trigonal SnSi$_3$ [No. 156] by GFN1-xTB (tight binding) → V/N 24.1 A^3/atom
tetragonal Cs$_2$Na$_2$Mg$_4$SbAs$_3$ [No. 107], -3.6% (001) biaxial strain, out-of-plane dimension fixed by hybrid DFT (HSE06) → calculated energy band gap 1.53 eV
Si2CGe [I-42d], -1.5% biaxial strain in the (001) plane by DFT (r2SCAN) → strain energy per atom 5.672 meV/atom, average in-plane stress (tensile positive) -4.083 GPa
CdI2-type VI2 [P-3m1], +3% uniaxial strain along [1-100] by HSE06+D3 (remark: without LO-TO splitting) → top zone-centre optical mode 208 cm⁻¹
tetragonal TiRhZn [No. 99] by HISS → V/N 14.5 A^3/atom
cubic YMgAl$_4$ [No. 216] by DFT (PBEsol) → K$_0$ 74 GPa
RaPbSO6 [P312] by HISS+SOC → minimum optical phonon frequency ω$_{min}$ at the Γ point (imaginary modes negative) 80.50 cm⁻¹
BaCu3O4 [Cmmm], +1.5% uniaxial strain along [001] by hybrid DFT (HSE06) (remark: doubtful) → max. atomic spin moment m$_s$ 0.646 Bohr magnetons
Cs2HgSnS4 [C2] by PET-OMat-S (machine-learned potential) → K$_0$ 19 GPa
rhombohedral Sc$_2$InAl$_2$N$_5$ [No. 166] by DFT (PBEsol) → elastic modulus C$_{13}$ 95.89 GPa, elastic modulus C$_{33}$ 479.6 GPa, elastic modulus C$_{44}$ 137.1 GPa, isotropic Poisson ratio (VRH) 0.225, longitudinal acoustic velocity (polycrystalline average) 8.898 km/s, transverse wave speed c$_T$ in a polycrystalline solid 5.299 km/s
rhombohedral BaSe (barium selenide) [No. 160] by evGW0@r2SCAN → calculated energy band gap 3.37 eV [measured: BaSe (Fm-3m): band gap = 3.58 eV]
tetragonal Pt$_2$Co$_4$AlGa$_5$ [No. 139] by r2SCAN+rVV10 → V/N 12.4 A^3/atom
tetragonal Ag$_2$PbSiTe$_4$ [No. 121], keeping the Ag$_2$CdSiTe$_4$ lattice by DFT (r2SCAN) (remark: without LO-TO splitting) → top zone-centre optical mode 368 cm⁻¹
SiGeN2 [Pmn21] by DFT (r2SCAN) → static dielectric constant 8.7
NaCd2GaSe2S2 [Fmm2] by PET-MAD-S 1.6 (machine-learned potential) → V/N 25.8 A^3/atom
tetragonal B$_3$As$_2$Sb [No. 119], biaxially strained by -1% in the (001) plane by DFT (PBEsol) → strain energy per atom 2.599 meV/atom, average in-plane stress (tensile positive) -2.832 GPa
RuCu [P4/nmm] by optB86b-vdW → average DOS within approximately ±0.2 eV of the Fermi level 0.864 states/eV per atom, average Fermi velocity 4.272 10⁵ m/s
cubic VMg$_3$Se$_4$ [No. 215] by PET-OMat-S (machine-learned potential) → minimum optical phonon frequency ω$_{min}$ at the Γ point (imaginary modes negative) 70.46 cm⁻¹
trigonal WSTe [No. 164] by r2SCAN+rVV10 → V/N 21.7 A^3/atom
LaAu4 [I4/mmm] by r2SCAN+SOC → formation energy per atom -0.63 eV atom⁻¹
monoclinic Ba$_3$SrC$_8$ [No. 5] by DFT (r2SCAN) (remark: without LO-TO splitting) → top zone-centre optical mode 1903 cm⁻¹
orthorhombic InAl$_4$NAs$_4$ [No. 44] by PBE0+SOC → V/N 20.5 A^3/atom
tetragonal YAu$_2$Sn [No. 139] by vdW-DF2 → average DOS within approximately ±0.2 eV of the Fermi level 0.397 states/eV per atom, average Fermi velocity 8.893 10⁵ m/s
monoclinic Li$_3$CrMo$_2$O$_6$ [No. 12] by DFT (r2SCAN) (remark: not the ground state; doubtful) → formation energy per atom -2.09 eV atom⁻¹